Calculated properties

TiSnO4 (Cmmm) was studied in MACE-MPA-0+D3(BJ) (machine-learned potential), where its average volume per atom equals 11.4 Å³ per atom.
The (10-10) surface of CoCu (P-3m1) (8.7 Å film) was studied in RPBE, where its density of electronic states g(E) within roughly 0.2 eV on either side of the Fermi level equals 0.688 states/eV per atom, its near-EF spin polarization equals -51.82 % and its highest spin moment of any atom equals 1.812 μB.
The (0001) surface of W3Re (R-3m) (4.5 Å film) was studied in PBEsol, where its work function φ equals 4.13 eV.
Within PBEsol, the (11-20) surface of Ge3Si (R3m) (6.0 Å film, hydrogen-capped) is found to have an E_vac − E_VBM of 4.63 eV.
rocksalt indium nitride was studied in PBEsol, where its average volume per atom equals 12.5 Å³ per atom. In the lab, InN (P63mc) shows a volume of 15.39 Å³/atom (diffraction).
Within PBE+D3(BJ), CdSnSbBi(11-20) (R3m) (4.7 Å thick) is found to have a calculated energy gap of 0.62 eV.
Within PBE, Cu4Al3(11-20) (R-3m) (5.4 Å thick) (remark: doubtful: it includes the strain energy of another functional's geometry) is found to have a surface energy σ of 1.39 J m-2.
rutile molybdenum dioxide(001) (4.8 Å thick) was studied in MACE-MPA-0 (machine-learned potential) (remark: doubtful: the cells may differ in a second way, such as a distortion that only some of them made, so their differences needn't come from the stated change), where its surface energy σ equals 1.76 J m-2.
CsNaPdI2Br4 (I-4m2) was studied in PET-MAD-S 1.6 (machine-learned potential), where its highest Gamma-point phonon wavenumber of the calculated cell equals 247.1 cm^-1.
A two-dimensional crystal of ordered SnS0.5Se1.5 (Pc) (2-layer) was studied in r2SCAN (remark: doubtful), where its E_vac − E_VBM equals 6.32 eV.
V2AlO4 (Imma) was studied in AM05, where its density of electronic states g(E) within roughly 0.4 eV on either side of the Fermi level equals 0.506 states/eV per atom, its near-EF spin polarization equals 88.36 % and its highest spin moment of any atom equals 2.255 μB.
WGe(001) (P213) (5.0 Å thick) was studied in r2SCAN, where its surface energy σ equals 1.58 J m-2.
A (100) film of AgIn (about 7 Å thick (on the ordered crystal's own axes)) was studied in PBE, where its work function φ equals 4.14 eV.
ordered Zr0.5Ti0.5Si(010) (Pmn21) (6.7 Å thick) was studied in PBEsol, where its work function φ equals 2.74 eV.
Within WC, neutral V_{O} (next to 1 Ge, 1 Si and 1 Sn) in ordered Sn0.5Si0.25Ge0.25O2 (Immm) (calculated in a cell of 24 atoms) is found to have a calculated widest band gap in the vicinity of the Fermi level of 1.660 eV and a calculated gap between the highest occupied and lowest unoccupied levels of 1.660 eV.
Br_{S} in manganese(II) sulfide (R-3m) (1 of 14 replaced) was studied in PBEsol (remark: doubtful), where its total spin moment ms of the cell equals 0.002 μB and its highest spin moment of any atom equals 4.453 μB.
fcc rhodium metal(111) (11.1 Å thick) was studied in WC, where its density of electronic states g(E) within roughly 0.2 eV on either side of the Fermi level equals 1.631 states/eV per atom.
A two-dimensional crystal of MoSTe (P-3m1) (2-layer) was studied in r2SCAN, where its calculated energy gap equals 1.00 eV.
GaAlO3 (Cm) was studied in PBEsol, where its calculated energy gap equals 3.12 eV. As measured, GaAlO3 (alloy, R-3c) has a band gap of 6.45 eV (film, XPS energy-loss onset).
Ni6MoSi6 (P6/mmm) was studied in MACE-MPA-0 (machine-learned potential), where its average volume per atom equals 11.7 Å³ per atom.
Within RPBE, ε-tantalum nitride(10-10) (P-62m) (16.5 Å thick) (remark: doubtful: it includes the strain energy of another functional's geometry) is found to have a surface energy σ of 2.49 J m-2.
The (110) surface of Ru2FeSn (Fm-3m) (6.5 Å film) was studied in WC (remark: doubtful: it includes the strain energy of another functional's geometry), where its surface energy σ equals 2.01 J m-2.
Within HSE06@PBE, a sheet of Mo2S3Se is found to have a calculated energy gap of 2.24 eV.
Mg2Zn2Si4P5N3 (P1) was studied in r2SCAN (remark: doubtful: it includes the strain energy of another functional's geometry), where its formation energy per atom equals -0.60 eV per atom.